Nb4As3 [Cmcm, No. 63] by r²SCAN+rVV10 => volume 17 Å³ per atom; vs measured: volume = 17.33 Å³/atom (diffraction)
calcium tellurite [P21, No. 4] by DFT (r2SCAN) => volume 17 Å³ per atom; vs measured: volume = 17.48 Å³/atom (diffraction)
Sr4PtO6 [R-3c] by DFT (r2SCAN) => volume 15 Å³ per atom; vs measured: volume = 14.81 Å³/atom (diffraction)
Ta5Mo [P4/mmm, No. 123] by DFT (r2SCAN) => volume 18 Å³ per atom
Ag2MgSnTe4 [I-42m, No. 121] by r²SCAN+rVV10 => volume 33 Å³ per atom
HfNiBi [Pmma, No. 51] by r²SCAN+rVV10 => volume 22 Å³ per atom
TiNbO4 [Cmmm] by DFT-PBEsol => volume 11 Å³ per atom
copper sesquioxide [R-3c, No. 167] by r²SCAN+U => volume 9 Å³ per atom
Ti5Zn2Al [I4/mmm, No. 139] by DFT (r2SCAN) => volume 16 Å³ per atom
LaMn2Si2 [I4/mmm, No. 139] by DFT (r2SCAN) => volume 18 Å³ per atom; vs measured: volume = 18.03 Å³/atom (diffraction)
ordered SrIn0.5Al1.5 [Cm, No. 8] by DFT (r2SCAN) => volume 26 Å³ per atom
ScMn2Ga5 [I4/mmm, No. 139] by DFT (r2SCAN) => volume 16 Å³ per atom
LaAuSn [P63mc, No. 186] by r²SCAN+rVV10 => volume 26 Å³ per atom
zirconium silicon sulfide [P4/nmm, No. 129], nonmagnetic calculation by DFT (r2SCAN) => volume 17 Å³ per atom; vs measured: ZrSiS (P4/nmm): volume = 16.86 Å³/atom (diffraction)
K3GaO3 [C2/m, No. 12] by DFT (r2SCAN) => volume 18 Å³ per atom
Mn2AgZn9 [P4/mmm] by DFT (r2SCAN) => volume 14 Å³ per atom